Calculated properties

Calculations on MgTe (Fm-3m) with r2SCAN yield a shear modulus (Hill average) of 34.23 GPa, a Young's modulus (Hill average) of 83.76 GPa, an elastic constant C11 of 95.67 GPa, an elastic constant C12 of 27.94 GPa and an elastic constant C44 of 34.47 GPa.
Calculations on Br2Ge3I4 (P-3m1) with optB88-vdW yield a lowest optical phonon at the zone centre (negative if imaginary) of -26.95 cm⁻¹.
With rigid-ion Morse (force field), we obtain for MgGeO3 (C2/m) (-0.75% uniaxial strain along [100]) a volume of 11.0 Å³ per atom. Measurements on unstrained MgGeO3 (C2/c) find a volume of 10.88 Å³/atom (293 K, diffraction).
With PET-MAD-S 1.6 (machine-learned potential), we obtain for AlAs2B (R3m) (+1.2% uniaxial strain along [1-100]) a volume of 18.4 Å³ per atom.
With r²SCAN+D3(BJ), we obtain for CuPt-ordered Ga2PAs (R3m) (+1.5% uniaxial strain along [0001]) a volume of 21.6 Å³ per atom.
Calculations on Hf2O8SnZr (C2/m) with LDA (VWN) yield a mean electron mass of 1.25 electron masses.
With PBE, we obtain for tetragonal perovskite O3PbTi a shear modulus (Hill average) of 38.33 GPa, a Young's modulus (Hill average) of 95.86 GPa, an elastic constant C11 of 174.8 GPa, an elastic constant C12 of 80.82 GPa and an elastic constant C13 of 47.26 GPa. Experiment gives it a Young's modulus of 81 GPa (298 K), a C11 of 235 GPa (perovskite, 300 K, Brillouin scattering), a C12 of 90 GPa (tetragonal) and a C13 of 77 GPa (single crystal, Brillouin scattering).
Calculations on NiPtSi4Zr2 (Pm) (+1% biaxial strain in the (001) plane) with r2SCAN yield a density of states within about 0.2 eV of the Fermi level of 0.282 states/eV per atom.